PBE0-1/3 run on Rb2VCl3F (space group Immm), +0.8% uniaxial strain along [001] (remark: not the ground state) finished: highest spin magnetic moment among all atomic sites = 2.696 μB
DFT-HSE06 run on Sr3FeNb2O9 (space group P-3m1) finished: highest spin magnetic moment among all atomic sites = 3.704 μB
DFT-PBEsol run on MnCu2SiS4 (space group Pmn21) finished: highest spin magnetic moment among all atomic sites = 4.045 μB [measured: ordered moment 4.1 μB (for Mn, give or take 0.1, at 2 K, by neutron diffraction, on a powder)]
PBEsol+SOC run on BaNiZnF6 (space group P312) finished: highest spin magnetic moment among all atomic sites = 1.665 μB, maximum absolute site-resolved orbital moment m_orb = 0.159 μB